Simulation summary

compound	symmetry	case	theory	remark	volume [Å^3/atom]	measured
V2Cu5Ni	P-4m2	-	DFT-r2SCAN	-	11.8	-
YCuPb	P6_3/mmc	-	r²SCAN+rVV10	-	22.3	-
YPd2Tl3	P6/mmm	-	DFT-PBEsol	-	22.2	-
Y2HfIr3	P4/mmm	-	DFT-PBEsol	-	18.6	-
PbCdSn2S4	I4/mmm	-	DFT-PBEsol	-	23.2	-
Pb3S2Te	Immm	-	r²SCAN-L	-	29.6	-
CrCd3Te4	P-43m	-	DFT-PBEsol	-	32.7	-
WCo3	R-3m	-	DFT-r2SCAN	-	11.4	WCo3 (P63/mmc): volume 11.69 Å³/atom (diffraction)
Rb2Cu2STe	Amm2	uniaxially strained by -3% along [010]	DFT-r2SCAN	-	33.8	-
Ca3NiMnO6	R-3c	-1.2% biaxial strain in the (11-20) plane	DFT-r2SCAN	not the ground state	11.3	-
C6I6	P2_1/c	-2.25% equibiaxial strain in (001)	MACE-MPA-0+D3(BJ) (machine-learned potential)	-	24.1	unstrained C6I6 (P21/c): volume 25.07 Å³/atom (100 K, diffraction)
MnPt7	I4/mmm	uniaxially strained by +1.5% along [110]	DFT-PBEsol	-	14.8	-